Simulation summary

cubic CaSiO3 perovskite (Pm-3m), -4.5% uniaxial strain along [001] / HSE06 / calculated direct band gap 7.176 eV / mh* (harmonic average over directions) 0.867 m_0 / energy difference ΔE with respect to the unstrained lattice 19.61 meV per atom / longitudinal stress in uniaxial tension (+) or compression (−) -15.96 GPa
C4H12F4O2Se2Sn2 (P-1) / r2SCAN+D3(BJ) / calculated direct band gap 4.224 eV
Sc2Sb2S3Te3 (P2/m) / HSE06+D3(BJ) / calculated direct band gap 1.011 eV
Sc3IrO6 (R-3), +0.5% biaxial strain in the (0001) plane / HSE06 / calculated direct band gap 3.855 eV
LiO2Cl (Cmcm) / DD-RSH-CAM / calculated direct band gap 7.549 eV
InSe (Pnnm) / rev-vdW-DF2 / calculated direct band gap 0.959 eV [lab value: InSe (layered): smallest direct gap = 1.42 eV (optical)]
Cd2HgS2Te (I-4m2) / HSE06 / calculated direct band gap 1.054 eV
In6TaVO8 (Pmm2) / HSE06 / calculated direct band gap 2.234 eV
KNCO (R3m) / QSGW / calculated direct band gap 9.036 eV
Pb7SSe5Te (R3m), +3% uniaxial strain along [0001] / GW (G0W0@r2SCAN) / calculated direct band gap 0.785 eV
K2SrPbSi2O7 (P3) / MN12-SX / calculated direct band gap 4.522 eV / median energy of optical excitations 10.58 eV
C3S8 (P-1), at 1 GPa / HSE06+D3 / calculated direct band gap 2.648 eV / mh* (harmonic average over directions) 1.399 m_0
Sb3NbO7 (C2221) / MN12-SX / calculated direct band gap 2.283 eV
ZnPb4S5 (R-3m) / HSE06 / calculated direct band gap 0.923 eV
C2H6Hg (P21/c), at 2 GPa / rev-vdW-DF2 / calculated direct band gap 3.952 eV
Al3B3N3SbP2 (P31m) / DD-r2SCANH / calculated direct band gap 1.461 eV / median energy of optical excitations 6.561 eV
Ga5P2AsSb2 (I-4m2), -3% biaxial strain in the (001) plane / GGA-PBEsol / calculated direct band gap 0.292 eV
MgGa2GeO6 (R-3) / r2SCAN+rVV10 / calculated direct band gap 4.336 eV
InAsF6 (R-3) / DSH / calculated direct band gap 7.206 eV
HfZrN2O (I4mm), on the lattice of HfTiN2O / LDA+U / calculated direct band gap 1.826 eV
NiMoF6 (R-3), -1.2% uniaxial strain along [0001] / evGW@r2SCAN / calculated direct band gap 4.493 eV
ZnSnP14 (Pnma), +3% uniaxial strain along [010] / HSE06 / calculated direct band gap 1.769 eV / energy difference ΔE with respect to the unstrained lattice 10.01 meV per atom / longitudinal stress in uniaxial tension (+) or compression (−) 4.877 GPa [lab value: unstrained ZnSnP14 (Pnma): band gap = 1.6 eV]
C3I6 (P-1) / sX-LDA / calculated direct band gap 1.289 eV
NaScO2 (R-3m) / evGW@r2SCAN / calculated direct band gap 4.220 eV